BLYP predicts that SrLaVO4 in Cmcm has an average DOS within approximately ±0.4 eV of the Fermi level of 0.293 states/eV per atom, a spin polarization ratio near the Fermi energy of 80.06 % and a maximum site-projected spin moment of 1.613 μ_B. DFT (r2SCAN) gives Ti2WCu6 in P6/mmm, No. 191 an E_form of 0.02 eV per atom. DFT (PBEsol) gives Ta2Mo5 in C2/m (on the lattice of V2Mo5) a θ_D from elastic constants of 449.6 K. When unstrained BaBiO3 (C2/m) is measured, the volume is 16.35 Å³/atom (diffraction). DFT (LDA) gives monoclinic BaBiO3 in C2/m (+4.5% uniaxial strain along [001]) an atomic volume of 16.6 A^3/atom. hybrid DFT (HSE06) gives Mg2SnSiN4 in I-42m, No. 121 (-0.5% uniaxial strain along [001]) an optical absorption threshold at 10 per micron of 4.738 eV, a reflectance (589 nm) of 13.37 %, a n(589 nm) of 2.153, an extinction coefficient k at 589 nm of 0.000, a n(193 nm) of 2.441 and an extinction coefficient k at 193 nm of 1.039. hybrid DFT (HSE06) gives CaPdSn in P21/c an atomic volume of 24.4 A^3/atom. PET-OMat-S (machine-learned potential) gives ordered ZnSe0.8Te0.2 in Immm, No. 71 (remark: without LO-TO splitting) a highest Γ-point phonon frequency of 162 cm^-1. DFT (LDA) gives Co2Pt in Cmcm, No. 63 (-1.2% uniaxial strain along [100]) a strain energy of 1.360 meV per atom and a σ (uniaxial, tension positive) of -2.977 GPa. DFT (r2SCAN) gives Li2BaSiO4 in I-42m (+2% biaxial strain in the (100) plane, other dimensions held) an effective mass of electrons of 0.52 m_0. AM05 predicts that NbRuN in P4/nmm has an average DOS within approximately ±0.2 eV of the Fermi level of 0.707 states/eV per atom. DFT (r2SCAN) gives HgMg3S3Te in P3m1, No. 156 an atomic volume of 26.0 A^3/atom. PET-MAD-S 1.6 (machine-learned potential) gives Pb3SnSe3Te in Amm2, No. 38 an atomic volume of 30.5 A^3/atom. MACE-MPA-0 (machine-learned potential) predicts that Mg5HgS4Se2 in P3m1 (-1.5% biaxial strain in the (11-20) plane) has an atomic volume of 24.8 A^3/atom. MACE-MPA-0 (machine-learned potential) gives MnNiSi4 in P4/mmm, No. 123 an atomic volume of 13.0 A^3/atom. r²SCAN+rVV10 predicts that Ti2NiZn5 in I4/mmm has an average DOS within approximately ±0.2 eV of the Fermi level of 0.653 states/eV per atom. hybrid DFT (HSE06) gives UCuP2 in I4/mmm, No. 139 (remark: doubtful: it includes the strain energy of another functional's geometry) an E_form of -0.91 eV per atom. DFT (r2SCAN) gives Sr3Zn4Si2 in C2/m (at 3 GPa) a lattice parameter a of 11.40 Å, a b lattice parameter of 4.268 Å, a lattice parameter c of 8.643 Å, a ρ_calc of 4.693 g/cc, an average nearest-neighbour interatomic distance of 2.716 Å and a shortest Si–neighbor distance in the first coordination shell of 2.443 Å. DFT (r2SCAN) predicts that TiNbRu3Al3 in Pmm2, No. 25 has an E_form of -0.45 eV per atom. In the lab, C28H12F4N4O2S2 (P-1) at ambient pressure shows a volume of 11.58 Å³/atom (298 K, diffraction). PET-MAD-S 1.6+D3(BJ) (machine-learned potential) gives C28H12F4N4O2S2 in P-1, No. 2 (at 4 GPa) an atomic volume of 9.4 A^3/atom. DFT (LDA) predicts that MnCo2Al in Fm-3m, No. 225 (+1.5% biaxial strain in the (001) plane, other dimensions held) has an average DOS within approximately ±0.2 eV of the Fermi level of 0.576 states/eV per atom, an average Fermi velocity of 1.467 10⁵ m/s, a spin polarization ratio near the Fermi energy of 82.49 %, a maximum site-projected spin moment of 2.508 μ_B, a magneto-crystalline anisotropy energy per atom (positive values indicate an easy axis) of -0.016 meV per atom and a uniaxial magnetocrystalline anisotropy constant K_u (positive for easy axis) of -0.228 MJ/m³. hybrid DFT (HSE06) gives Pb2Cd2SSe3 in P3m1, No. 156 an atomic volume of 32.8 A^3/atom. hybrid DFT (HSE06) gives NiGe in P6_3/mmc, No. 194 (remark: doubtful: it includes the strain energy of another functional's geometry) an E_form of -0.28 eV per atom. In the lab, Nb (Im-3m) shows a density of 8.57 g/cm³ (at STP). DFT (PBEsol) gives Nb in Pm-3n a ρ_calc of 8.612 g/cc, an average nearest-neighbour interatomic distance of 2.694 Å, a lattice parameter a of 5.233 Å and an average first-shell bond length around the Nb site of 3.015 Å. HSE06+D3(BJ) predicts that BiSF in P3m1, No. 156 (remark: doubtful: it includes the strain energy of another functional's geometry) has a total energy with respect to the Pnma structure of 86.01 meV per atom.